Simulation summary

At the PET-OMAD-S (machine-learned potential) level, CsI₃K₂ (space group P3̄m1, no. 164) (remark: without LO-TO splitting) shows a maximum zone-center phonon frequency (no LO-TO splitting) of 114 1/cm. Experiment gives unstrained Si (4-layer polytype, P63/mmc) a highest zone-centre phonon of 516 cm⁻¹ (powder, Raman at room temperature). At the PBEsol level, hexagonal diamond elemental silicon (space group P6₃/mmc, no. 194) (shear strain of +4.5% between the [11̄00] and [0001] directions) (remark: without LO-TO splitting) shows a maximum zone-center phonon frequency (no LO-TO splitting) of 506 1/cm. At the PBEsol level, NiAs-type chromium monoselenide (space group P6₃/mmc, no. 194) (remark: not the ground state; without LO-TO splitting) shows a maximum zone-center phonon frequency (no LO-TO splitting) of 226 1/cm. According to optB88-vdW, GeMnRhTi (space group F4̄3m, no. 216) (remark: without LO-TO splitting) has a maximum zone-center phonon frequency (no LO-TO splitting) of 247 1/cm. According to PBEsol, AgCuHgGeSe4 (space group I-4) (-1% biaxial strain in the (100) plane) (remark: without LO-TO splitting) has a maximum zone-center phonon frequency (no LO-TO splitting) of 257 1/cm. According to PBEsol, MgNa₂SnTe₄ (space group I4̄, no. 82) (remark: without LO-TO splitting) has a maximum zone-center phonon frequency (no LO-TO splitting) of 269 1/cm. According to PET-OMat-S (machine-learned potential), GeNaSb (space group P6₃mc, no. 186) (biaxial ε_∥ = -1%, (0001) plane) (remark: without LO-TO splitting) has a maximum zone-center phonon frequency (no LO-TO splitting) of 218 1/cm. At the PBEsol level, AgAuRb₂Te₂ (space group C2/m, no. 12) (remark: without LO-TO splitting) shows a maximum zone-center phonon frequency (no LO-TO splitting) of 225 1/cm. According to r²SCAN+D3(BJ), Cl₂F₂V (space group P2/c, no. 13) (external pressure of 3 GPa) (remark: without LO-TO splitting) has a maximum zone-center phonon frequency (no LO-TO splitting) of 585 1/cm. According to PET-MAD-S 1.6 (machine-learned potential), AlB2-type hafnium diboride (space group P6/mmm, no. 191) (remark: without LO-TO splitting) has a maximum zone-center phonon frequency (no LO-TO splitting) of 760 1/cm. According to EAM (force field), L12 AgPt₃ (biaxial ε_∥ = +2.4%, (001) plane) (remark: without LO-TO splitting) has a maximum zone-center phonon frequency (no LO-TO splitting) of 184 1/cm. According to r2SCAN, C₂Ge₃Si₃ (space group Pmm2, no. 25) (external pressure of 6 GPa) (remark: without LO-TO splitting) has a maximum zone-center phonon frequency (no LO-TO splitting) of 663 1/cm. At the PBEsol level, AgLaSe₃Sr (space group Cmcm, no. 63) (remark: without LO-TO splitting) shows a maximum zone-center phonon frequency (no LO-TO splitting) of 176 1/cm. At the r2SCAN level, Br₃ClRb₄ (space group Pm3̄m, no. 221) (+1.2% [110] uniaxial strain) (remark: without LO-TO splitting) shows a maximum zone-center phonon frequency (no LO-TO splitting) of 100 1/cm. At the PET-MAD-S 1.6 (machine-learned potential) level, AgAlZn (space group P6̄m2, no. 187) (remark: without LO-TO splitting) shows a maximum zone-center phonon frequency (no LO-TO splitting) of 187 1/cm. According to r2SCAN, Pt₃Rh (space group Pm3̄m, no. 221) (remark: without LO-TO splitting) has a maximum zone-center phonon frequency (no LO-TO splitting) of 204 1/cm. At the PBEsol level, CHf₂InNb (space group P4/mmm, no. 123) (remark: without LO-TO splitting) shows a maximum zone-center phonon frequency (no LO-TO splitting) of 660 1/cm. At the r2SCAN level, Ba3Lu4O9 (space group R3) (+0.75% shear strain between [1-100] and [0001]) (remark: without LO-TO splitting) shows a maximum zone-center phonon frequency (no LO-TO splitting) of 685 1/cm. At the PET-OMat-S+D3(BJ) (machine-learned potential) level, Be₇MgS₅Se₃ (space group P3m1, no. 156) (remark: without LO-TO splitting) shows a maximum zone-center phonon frequency (no LO-TO splitting) of 653 1/cm. At the MACE-MPA-0 (machine-learned potential) level, AgB₂LiSe₄ (space group I4̄, no. 82) (remark: without LO-TO splitting) shows a maximum zone-center phonon frequency (no LO-TO splitting) of 535 1/cm. According to PBEsol, Mn4Zn3GaSi4 (space group Amm2) (remark: without LO-TO splitting) has a maximum zone-center phonon frequency (no LO-TO splitting) of 388 1/cm. At the PBEsol level, Ni2AuGa (space group P4/mmm) (+2.4% biaxial strain in the (001) plane) (remark: without LO-TO splitting) shows a maximum zone-center phonon frequency (no LO-TO splitting) of 237 1/cm. At the MACE-MPA-0 (machine-learned potential) level, vanadium(IV) selenide (space group Pbca, no. 61) (remark: without LO-TO splitting) shows a maximum zone-center phonon frequency (no LO-TO splitting) of 204 1/cm. According to rVV10, PbPtS₆Zr (space group P3m1, no. 156) (constrained to the ZrSnPtS₆ lattice) (remark: without LO-TO splitting) has a maximum zone-center phonon frequency (no LO-TO splitting) of 324 1/cm. At the HSE06+D3 level, BeS (space group P-3m1) (-1% biaxial strain in the (0001) plane) (remark: without LO-TO splitting) shows a maximum zone-center phonon frequency (no LO-TO splitting) of 632 1/cm. According to PBEsol, Cr₄N (space group Cmmm, no. 65) (remark: without LO-TO splitting) has a maximum zone-center phonon frequency (no LO-TO splitting) of 660 1/cm. According to rVV10, hafnium(IV) telluride (space group P6₃mc, no. 186) (external pressure of 3 GPa) (remark: without LO-TO splitting) has a maximum zone-center phonon frequency (no LO-TO splitting) of 186 1/cm. At the PBEsol level, Al4PAs3 (space group Amm2) (at 4 GPa) (remark: without LO-TO splitting) shows a maximum zone-center phonon frequency (no LO-TO splitting) of 428 1/cm. According to rVV10, MoNbS₂Se₂ (space group P6̄m2, no. 187) (remark: without LO-TO splitting) has a maximum zone-center phonon frequency (no LO-TO splitting) of 375 1/cm. At the r2SCAN level, AlAsHNa (space group P6₃mc, no. 186) (remark: without LO-TO splitting) shows a maximum zone-center phonon frequency (no LO-TO splitting) of 1675 1/cm. According to HSE12s, HfAg (space group P21/m) (remark: without LO-TO splitting) has a maximum zone-center phonon frequency (no LO-TO splitting) of 181 1/cm. At the PBEsol level, caesium lead bromide (space group Cmcm, no. 63) (biaxial ε_∥ = +1.2%, (010) plane) (remark: without LO-TO splitting) shows a maximum zone-center phonon frequency (no LO-TO splitting) of 141 1/cm.